Simulation summary

Calculations on GaAl₂N₃ (P3m1) ([0001] axis strained uniaxially by -1%) with DFT-LDA yield a calculated lowest direct band-gap energy E_dir of 3.251 eV. When GaAl2N3 (alloy, P63mc) is measured, the band gap is 4.87 eV (film, optical transmittance and reflectance). With DFT (PBEsol), we obtain for SrPbCdO₂Cl₂ (Cm) a calculated lowest direct band-gap energy E_dir of 2.847 eV. Calculations on ZnAl₂GeN₄ (I4̄2m) with DD-RSH-CAM yield a calculated lowest direct band-gap energy E_dir of 4.950 eV. Calculations on CuHg₂InSe₄ (I4̄) (under biaxial strain of -0.5% in the (001) plane) with HISS yield a calculated lowest direct band-gap energy E_dir of 0.729 eV, an E(ε) − E(0) of 0.307 meV atom⁻¹ and a mean in-plane stress (negative in compression) of -0.334 GPa. With hybrid DFT (HSE06), we obtain for ordered K₀.₇₅Rb₀.₂₅Br (Cmmm) (with the lattice vectors of K₃RbCl₄) a calculated lowest direct band-gap energy E_dir of 5.821 eV. With DFT-LDA, we obtain for Na₂LiAg₃C₆ (R32) (+2.25% strain along the [112̄0] axis, no transverse cell relaxation) a calculated lowest direct band-gap energy E_dir of 2.365 eV. With HSE06+D3(BJ), we obtain for W₂SnS₃Se₃ (Cm) (+1.6% biaxial strain parallel to (001), zero out-of-plane strain) a calculated lowest direct band-gap energy E_dir of 0.917 eV, an E(ε) − E(0) of 7.387 meV atom⁻¹ and a mean in-plane stress (negative in compression) of 3.599 GPa. Calculations on GaBNP (P3m1) (at 2 GPa) with r2SCANh yield a calculated lowest direct band-gap energy E_dir of 1.397 eV. Calculations on Cd₂GeSiAs₄ (I4̄) (P = 1.5 GPa) with SG4 yield a calculated lowest direct band-gap energy E_dir of 0.342 eV. Calculations on GaAlO3 (R3m) (at 1 GPa) with M06-2X yield a calculated lowest direct band-gap energy E_dir of 8.073 eV. Experiment gives GaAlO3 (alloy, R-3c) a band gap of 6.45 eV (film, XPS energy-loss onset). With hybrid DFT (HSE06), we obtain for AlGa₄P₄Sb (R3m) a calculated lowest direct band-gap energy E_dir of 0.603 eV and a mh* (harmonic average over directions) of 0.215 m₀. Calculations on TlNaCdO₂ (C2/m) with hybrid DFT (HSE06) yield a calculated lowest direct band-gap energy E_dir of 2.153 eV. With DFT-LDA, we obtain for Pb3Zr2SnO9 (P3m1) (on the lattice of Pb3Zr2TiO9) a calculated lowest direct band-gap energy E_dir of 2.957 eV. Calculations on Ag₂MgGeSe₂Te₂ (C2) (with the lattice vectors of Ag₂CdGeSe₂Te₂) with evGW0@r2SCAN yield a calculated lowest direct band-gap energy E_dir of 1.001 eV. With hybrid DFT (HSE06), we obtain for zincblende MgSe (F4̄3m) (under biaxial strain of -1.5% in the (001) plane) a calculated lowest direct band-gap energy E_dir of 3.630 eV. Experimentally, unstrained MgSe (zinc blende, F-43m) has a band gap of 4.05 eV (300 K). With hybrid DFT (HSE06), we obtain for ScInGa₂N₄ (Cm) a calculated lowest direct band-gap energy E_dir of 2.831 eV.